| crystal | space group | system | method | remark | result | expt. |
|---|---|---|---|---|---|---|
| Ga4Sb3P | P-43m | - | SevenNet-l3i5 (machine-learned potential) | - | volume 27 Å³ per atom | - |
| iron palladium | Pm-3m, cubic | at p = 4.5 GPa | r²SCAN | not the ground state | magnetic moment per atom 1.8 μ_B/atom | FePd (alloy, Fm-3m) at ambient pressure: saturation moment per atom = 1.685 μB (magnetic induction) |
| ordered InP₀.₅Sb₀.₅ | R3m, rhombohedral | - | PBEsol | - | DOS at the Fermi level 0.039 states/eV per atom | - |
| Ru₄PbSi₃ | R3, rhombohedral | - | PET-OMAD-S (machine-learned potential) | - | volume 14 Å³ per atom | - |
| Pt₂CuIn | P4/mmm, tetragonal | - | MACE-MPA-0 (machine-learned potential) | - | C44 68.84 GPa; isotropic Poisson ratio (VRH) 0.338; polycrystalline longitudinal sound velocity 4.021 km/s; shear sound speed (polycrystalline) 1.991 km/s; Debye temperature ΘD from the average sound velocity 264.9 K | - |
| LaH2F | P6/mmm | - | PW91 | - | K0 56 GPa | - |
| PbSnZr2O6 | R3m | - | PBE | - | me* 0.39 m_0 | - |
| HfTiN2 | P-6m2 | -1% biaxial strain in the (11-20) plane | PBEsol | doubtful | mean Fermi velocity ⟨vF⟩ 4.304 10⁵ m/s | - |
| δ-hafnium nitride | - | - | PBE | - | volume 12 Å³ per atom | volume = 11.53 Å³/atom (diffraction) |
| wurtzite gallium nitride | P6₃mc, hexagonal | +1.5% (0001) biaxial strain | LDA | - | E_strain 6.815 meV atom⁻¹; mean in-plane stress σ∥ (positive = tensile) 6.330 GPa | - |
| Ag2LiScI6 | Fm-3m | at 6 GPa | PBE | doubtful | electronic DOS in a window of about ±0.2 eV centered on the Fermi energy 0.169 states/eV per atom | - |
| Sn₃SSe₂ | Immm, orthorhombic | - | PET-MAD-S 1.6 (machine-learned potential) | - | G_Hill 15.75 GPa; isotropic Young's modulus in the Voigt–Reuss–Hill (VRH) scheme 42.85 GPa; isotropic Poisson ratio (VRH) 0.361; polycrystalline longitudinal sound velocity 3.561 km/s; shear sound speed (polycrystalline) 1.662 km/s; Debye temperature ΘD from the average sound velocity 186.8 K | - |
| Dion–Jacobson rubidium lanthanum tantalate | - | +3% (110) biaxial strain | r²SCAN | - | out-of-plane strain normal to (110) -1.638 % | - |
| SnZnTe₂ | R-3m, rhombohedral | at p = 1 GPa | PBEsol | - | lattice parameter a 4.167 Å; c 20.62 Å; theoretical density 7.059 g/cm³; mean nearest-neighbor separation 2.905 Å; shortest Te nearest-neighbour distance 2.849 Å; maximum first-shell Te–neighbour separation r_max 3.072 Å | - |
| SrHfB4C4 | P4/m | - | PET-OMAD-S (machine-learned potential) | without LO-TO splitting | highest optical phonon frequency at Γ 1354 cm^-1 | - |
| Sn₂Si₂CGe₃ | Amm2, orthorhombic | - | PBE | - | volume 22 Å³ per atom | - |
| Ga2LuAlO6 | R3 | - | SevenNet-0 (machine-learned potential) | - | C44 68.45 GPa; isotropic Poisson ratio (VRH) 0.313; polycrystalline longitudinal sound velocity 6.318 km/s; shear sound speed (polycrystalline) 3.295 km/s; Debye temperature ΘD from the average sound velocity 501.5 K | - |
| Cr₂SO₆ | P4₂/mnm, tetragonal | - | PBE+U | - | highest spin magnetic moment among all atomic sites 2.850 Bohr magnetons | - |
| magnesium fluoride | Imma, orthorhombic | C2/m starting geometry | PET-MAD-S 1.6 (machine-learned potential) | - | total energy with respect to the rutile-type structure 162.1 meV atom⁻¹ | - |
| LiCu₄PAs₂ | P4/mmm, tetragonal | at p = 12 GPa | PBE | - | electronic DOS in a window of about ±0.2 eV centered on the Fermi energy 0.299 states/eV per atom | - |
| ScInO₃ | P6₃/mmc, hexagonal | -3% (10-10) biaxial strain | PBEsol | - | mean in-plane stress σ∥ (positive = tensile) -7.254 GPa | - |
| yttrium orthoaluminate | R32, rhombohedral | [0001] axis strained by -3%, remaining dimensions unchanged | PBE | - | me* 0.52 m_0 | - |
| Ru₃Co₅Si₈ | Cm, monoclinic | - | MACE-MPA-0 (machine-learned potential) | - | enthalpy of formation -0.5 eV/atom | - |
| Be₁₂V | I4/mmm, tetragonal | +1% (001) biaxial strain | LDA | - | calculated E_gap 0.0 eV | unstrained Be12V (I4/mmm): band gap = 0 eV (a metal, no gap) |
| Fe4CoNi | Pm | +6.75% shear strain between [100] and [010] | PBE | - | magnetic moment per atom 2.1 μ_B/atom | - |
| ordered CdS₀.₅Se₀.₅ | Pm, monoclinic | uniaxial strain ε = -1.5% along [100] | PBEsol | - | calculated E_gap 0.6 eV | - |
| ordered CaW₀.₅Mo₀.₅O₄ | C2, monoclinic | - | GLLB-SC | doubtful | me* 7.23 m_0 | - |
| Bi5Sb3 | R3m | -1.6% uniaxial strain along [11-20] | PET-OMAD-S (machine-learned potential) | - | E_strain 1.274 meV atom⁻¹; σ (uniaxial, tension positive) -0.734 GPa | - |
| ordered Ta₀.₅Nb₀.₅P | Imm2, orthorhombic | - | PBE | - | K0 197 GPa | - |
| Mn₃Rh₃Sn₂ | P4mm, tetragonal | - | RPBE | - | magnetic moment per atom 1.1 μ_B/atom | - |
| SrPbTi₂O₆ | Pmm2, orthorhombic | -2.25% (010) biaxial strain | PBEsol | - | lattice parameter a 3.805 Å; b 7.915 Å; c 3.907 Å; theoretical density 6.867 g/cm³; mean nearest-neighbor separation 2.035 Å; shortest Sr nearest-neighbour distance 2.655 Å | - |
| Ruddlesden–Popper Ba₃Sn₂O₇ | - | - | optB88-vdW | - | volume 16 Å³ per atom | - |